{"compound": "ordered Sn₀.₅Ge₀.₃Si₀.₂", "space_group": "Cm", "method": "HISS", "calculated lowest direct band-gap energy E_dir [eV]": 0.751}
{"compound": "ordered Mg₀.₅Zn₀.₅S", "space_group": "P3m1", "system": "at p = 8 GPa", "method": "r²SCAN", "lattice parameter along the a axis [Å]": 3.780, "length of lattice vector c [Å]": 6.189, "ρ_calc [g/cc]": 3.335, "mean distance to the closest neighbouring atom [Å]": 2.293, "minimum distance from Zn to its nearest neighbors [Å]": 2.270, "maximum first-shell Zn–neighbour separation r_max [Å]": 2.298}
{"compound": "LaNi₄Ga intermetallic", "space_group": "Cmmm", "method": "GGA-PBEsol", "resistivity ρ at 300 K [μΩ-cm]": 17.8}
{"compound": "YBaCuFeO₅", "space_group": "P4mm", "method": "PET-OMat-S (machine-learned potential)", "remark": "not the ground state", "cell volume per atom [Å³/atom]": 13.5}
{"compound": "barium zinc bismuth phosphide Ba₂Zn₄Bi₃P", "space_group": "C222", "system": "+3% (001) biaxial strain", "method": "PET-MAD-S 1.6 (machine-learned potential)", "remark": "doubtful: it relaxed to a cell whose proportions differ from the given one's by over 8%", "strain energy [meV per atom]": 6.227, "mean in-plane normal stress in the tension-positive convention [GPa]": 0.854}
{"compound": "KAu₂PSe₄", "space_group": "I222", "system": "at p = 6 GPa", "method": "SevenNet-l3i5 (machine-learned potential)", "remark": "doubtful: it relaxed to a cell whose proportions differ from the given one's by over 8%", "frequency of the lowest Γ-point optical mode (negative values denote imaginary frequencies) [cm⁻¹]": -35.94}
{"compound": "VIr₂Rh intermetallic", "space_group": "P4/mmm", "system": "-1% (110) biaxial strain", "method": "BEEF-vdW", "remark": "without LO-TO splitting", "highest-frequency Γ mode without LO–TO splitting [cm⁻¹]": 225}
{"compound": "Cd₄Hg₂S₃TeSe₂", "space_group": "Cm", "method": "Stillinger-Weber (force field)", "shear modulus (VRH average) [GPa]": 27.70, "VRH Young's modulus [GPa]": 71.39, "largest normal-mode wavenumber at the simulation cell's Brillouin-zone center [cm⁻¹]": 350.4, "energy relative to the composition-weighted average of Cd₄Hg₂S₃Te₃ and Cd₄Hg₂S₃Se₃ in their Cm forms [meV per atom]": 10.43, "Poisson's ratio (Voigt–Reuss–Hill average)": 0.288, "longitudinal wave speed cL in a polycrystal [km s⁻¹]": 3.857}
{"compound": "LaHgAsO", "space_group": "P4/nmm", "method": "HSE", "calculated lowest direct band-gap energy E_dir [eV]": 0.846}
{"compound": "21R-SiC", "space_group": "R3m", "system": "+3.6% uniaxial strain along [1-100], other dimensions held", "method": "GGA-PBEsol", "strain energy [meV per atom]": 19.65, "uniaxial normal stress (compression negative) [GPa]": 16.50}
{"compound": "Ca₂PdIn intermetallic", "space_group": "Cmmm", "method": "HSE", "calculated electronic band gap [eV]": 0.00}
{"compound": "TaTi₃ intermetallic", "space_group": "I4/mmm", "method": "HISS", "density of states within about 0.2 eV of the Fermi energy [states/eV per atom]": 0.903, "⟨vF⟩ [10⁵ m/s]": 4.327}
{"compound": "Be2Zn4Se2Te3S", "space_group": "Cm", "method": "HSE", "cell volume per atom [Å³/atom]": 23.2}
{"compound": "barium selenide BaSe", "space_group": "R3m", "method": "SCAN+rVV10", "cell volume per atom [Å³/atom]": 36.1, "lab value": "BaSe (Fm-3m): volume = 35.94 Å³/atom (diffraction)"}
{"compound": "barium lanthanum telluride BaLaTe₂", "space_group": "R3̄m", "system": "-1% (0001) biaxial strain", "method": "r²SCAN", "frequency of the lowest Γ-point optical mode (negative values denote imaginary frequencies) [cm⁻¹]": 83.30}
{"compound": "titanium gallium nitride Ti₂GaN", "space_group": "R3m", "method": "r²SCAN", "density of states within about 0.2 eV of the Fermi energy [states/eV per atom]": 0.446, "⟨vF⟩ [10⁵ m/s]": 3.591}
{"compound": "Ni₂AuSn₂ intermetallic", "space_group": "P3m1", "system": "at p = 9 GPa", "method": "r²SCAN", "frequency of the lowest Γ-point optical mode (negative values denote imaginary frequencies) [cm⁻¹]": 79.95}
{"compound": "GaBAsSb", "space_group": "P3m1", "method": "HISS", "cell volume per atom [Å³/atom]": 20.3}
{"compound": "RhCu₃Al₄ intermetallic", "space_group": "P4/mmm", "method": "r2SCAN+rVV10", "enthalpy of formation [eV atom⁻¹]": -0.44}
{"compound": "Sc2NiAs", "space_group": "Amm2", "system": "-1% biaxial strain in the (001) plane", "method": "GGA-PBEsol", "cell volume per atom [Å³/atom]": 17.0}
{"compound": "radium tin fluoride RaSnF₆", "space_group": "R3̄", "method": "vdW-DF-cx", "cell volume per atom [Å³/atom]": 15.4}
{"compound": "cesium calcium iodide CsCaI₃", "space_group": "Cmcm", "method": "r²SCAN", "electron effective mass m* [mₑ]": 0.66}
{"compound": "Ta₄BN", "space_group": "I4̄m2", "method": "r²SCAN", "phonon-limited basal-plane resistivity at 300 K [μΩ-cm]": 96.30, "c-axis resistivity due to electron-phonon scattering at 300 K [μΩ-cm]": 187.9, "e-ph coupling constant": 1.153, "conduction-electron mean free path at 300 K [nm]": 1.546}
{"compound": "BaCaZn", "space_group": "P4/nmm", "method": "vdW-DF3-opt2", "cell volume per atom [Å³/atom]": 34.3}